Calculated properties

## LiGe [P2/m, monoclinic]
r2SCAN meta-GGA results
mean atomic volume: 15.6 Å³/atom
experiment: LiGe (I41/a): volume = 17.23 Å³/atom (293 K, diffraction)

## Ga2Ir3Fe [P-3m1, trigonal]
DFT (PBE) results
ρ_calc: 15.20 g/cc
energy relative to the most stable decomposition products: 23 meV per atom
atomisation energy per atom: 5.62 eV atom⁻¹
density of states at the Fermi energy: 0.53 per eV per atom

## LuP3O9 [R32]
r2SCAN meta-GGA results
theoretical band gap: 6.64 eV

## Os2NbTi [Fm-3m, cubic]
DFT (PBE) results
net magnetization: 0.00 Bohr magnetons per atom

## Os2Ba3O7 [I4/mmm, tetragonal]
r2SCAN+rVV10 results
mean atomic volume: 14.3 Å³/atom

## Ni4ZrB [P6/mmm, hexagonal]
r2SCAN meta-GGA results
ρ_calc: 8.13 g/cc
energy relative to the most stable decomposition products: 31 meV per atom
atomisation energy per atom: 5.52 eV atom⁻¹
density of states at the Fermi energy: 0.51 per eV per atom

## V2Cu3Li3O8 [Pm, monoclinic]
r2SCAN meta-GGA results
theoretical lowest direct bandgap: 1.50 eV

## Ag3RbS2 [P-3m1, trigonal]
r2SCAN meta-GGA results
mean atomic volume: 29.0 Å³/atom
experiment: Ag3RbS2 (C2/m): volume = 23.08 Å³/atom (diffraction)

## GaTa4C3(0001) slab [P6_3/mmc, hexagonal]
r2SCAN meta-GGA results
γ_surf: 2.39 J m-2

## CoNaSeCl [P4/nmm, tetragonal]
r2SCAN+rVV10 results
net magnetization: 0.00 Bohr magnetons per atom

## KCo2AsTe [I4mm]
r2SCAN meta-GGA results
maximum magnetic moment on an individual atom: 1.34 μ_B
saturation magnetization: 0.00 T
modulus of the electron spin polarization P(EF): 0.0 %
energetic preference for ferromagnetism over the lowest-lying alternative ordering: -24 meV per magnetic atom

## MoYCaO4 [Imma, orthorhombic]
r2SCAN+U results
ρ_calc: 4.68 g/cc
energy relative to the most stable decomposition products: 49 meV per atom